PBEsol predicts that MgLa2HfO6 (R-3) (remark: without LO-TO splitting) has an ω_max(Γ) of 707 cm-1.
PET-OMat-S (machine-learned potential) gives Ni2Co3 (I4/mmm) (remark: without LO-TO splitting) an ω_max(Γ) of 243 cm-1.
r2SCAN gives ordered PbCdS1.5Te0.5 (Pm) (uniaxial strain ε = +4.5% along [010]) (remark: without LO-TO splitting) an ω_max(Γ) of 286 cm-1.
SevenNet-0+D3(BJ) (machine-learned potential) predicts that copper metasilicate (Pmma) (ε_biax = -1% in the (001) plane) (remark: not the ground state; without LO-TO splitting) has an ω_max(Γ) of 913 cm-1.
PBEsol predicts that In4Co4BiSb3 (P-43m) (+2% uniaxial strain along [110]) (remark: without LO-TO splitting) has an ω_max(Γ) of 200 cm-1.
In experiments on unstrained ZrO2 (tetragonal, P42/nmc), the highest zone-centre phonon is 648 cm⁻¹ (powder, Raman spectroscopy). PBEsol gives zirconia (P4_2/nmc) (strained +1.5% in shear between [100] and [001]) (remark: without LO-TO splitting) an ω_max(Γ) of 640 cm-1.
PET-OMAD-S (machine-learned potential) predicts that ScRhCuMg (F-43m) (remark: without LO-TO splitting) has an ω_max(Γ) of 292 cm-1.
PBEsol gives NbRh (Pm-3m) (remark: without LO-TO splitting) an ω_max(Γ) of 68 cm-1.
HISS predicts that Ag3In2Ge (P6/mmm) (remark: without LO-TO splitting) has an ω_max(Γ) of 197 cm-1.
MACE-MPA-0 (machine-learned potential) predicts that PdNiF6 (R-3) (strained +1.5% in shear between [0001] and [11-20]) (remark: without LO-TO splitting) has an ω_max(Γ) of 542 cm-1.
PBEsol predicts that HfNbFe (Imma) (same cell size and shape as TaNbFe) (remark: without LO-TO splitting) has an ω_max(Γ) of 358 cm-1.
r2SCAN gives ordered In0.6Ga0.4P0.4Sb0.6 (R3m) (uniaxial strain ε = -1% along [0001]) (remark: without LO-TO splitting) an ω_max(Γ) of 323 cm-1.
As measured, Al2O3 (corundum, R-3c) has a highest zone-centre phonon of 751 cm⁻¹ (ceramic, Raman backscattering). SevenNet-l3i5 (machine-learned potential) gives bixbyite alumina (remark: without LO-TO splitting) an ω_max(Γ) of 778 cm-1.
rVV10 predicts that HfMoS3Te (P3m1) (ε_biax = +0.8% in the (0001) plane) (remark: without LO-TO splitting) has an ω_max(Γ) of 366 cm-1.
PET-MAD-S 1.6 (machine-learned potential) gives CrRu2Zn (Fm-3m) (10 GPa) (remark: without LO-TO splitting) an ω_max(Γ) of 244 cm-1.
r2SCAN predicts that Cs2MgPbS4 (I-42m) (remark: without LO-TO splitting) has an ω_max(Γ) of 328 cm-1.
In experiments on NiSi (Pnma), the highest zone-centre phonon is 398 cm⁻¹ (film, Raman scattering at room temperature). HSE06 gives B20 NiSi (P213) (+2.4% uniaxial strain along [001], other dimensions held) (remark: without LO-TO splitting) an ω_max(Γ) of 370 cm-1.
PET-MAD-S 1.6 (machine-learned potential) gives Mg2Pd3Sb (P-3m1) (+1.2% biaxial strain in the (0001) plane) (remark: without LO-TO splitting) an ω_max(Γ) of 253 cm-1.
PBEsol gives SrLa2Au (P4mm) (remark: without LO-TO splitting) an ω_max(Γ) of 113 cm-1.
PBEsol gives ordered HgSe0.75Te0.25 (R3m) (ε_biax = +1.2% in the (11-20) plane) (remark: without LO-TO splitting) an ω_max(Γ) of 168 cm-1.
When unstrained ZrSe3 (monoclinic quasi-1D ZrSe3, P21/m) is measured, the highest zone-centre phonon is 302 cm⁻¹ (300 K, Raman scattering). r²SCAN+D3(BJ) predicts that zirconium triselenide (P2_1/m) (uniaxial strain ε = -1% along [010]) (remark: without LO-TO splitting) has an ω_max(Γ) of 304 cm-1.
HISS predicts that Ni3PdC (Pm-3m) (remark: without LO-TO splitting) has an ω_max(Γ) of 298 cm-1.
r2SCAN gives Cd2AgGaTe4 (I-42m) (on the lattice of Mg2AgGaTe4) (remark: without LO-TO splitting) an ω_max(Γ) of 199 cm-1.
r2SCAN gives Rb2AcLaSe4 (P2/m) (same cell size and shape as K2AcLaSe4) (remark: without LO-TO splitting) an ω_max(Γ) of 158 cm-1.
PBEsol gives V2B3 (Cmcm) (ε_biax = -1% in the (001) plane) (remark: without LO-TO splitting) an ω_max(Γ) of 968 cm-1.
In experiments on unstrained BaWO4 (scheelite, tetragonal, I41/a), the highest zone-centre phonon is 924 cm⁻¹ (powder, Raman). r2SCAN gives scheelite-type barium tungstate (ε_biax = +1% in the (001) plane) (remark: without LO-TO splitting) an ω_max(Γ) of 934 cm-1.
PET-OMat-S (machine-learned potential) predicts that NbW2Mo9 (Immm) (remark: without LO-TO splitting) has an ω_max(Γ) of 256 cm-1.
r2SCAN predicts that Sc6Ag4AlIn (I4/mmm) (on the lattice of Sc6Cu4AlIn) (remark: without LO-TO splitting) has an ω_max(Γ) of 327 cm-1.
SevenNet-l3i5 (machine-learned potential) gives Na2N3I (P4/mbm) (remark: without LO-TO splitting) an ω_max(Γ) of 2205 cm-1.
optPBE-vdW gives NiO2 (R-3m) (remark: without LO-TO splitting) an ω_max(Γ) of 624 cm-1.
HISS predicts that ordered Sc0.5Al0.5N (Cm) (same cell size and shape as ScGaN2) (remark: without LO-TO splitting) has an ω_max(Γ) of 745 cm-1.
PET-OMAD-S (machine-learned potential) gives W3TiV2C6 (P3m1) (remark: without LO-TO splitting) an ω_max(Γ) of 723 cm-1.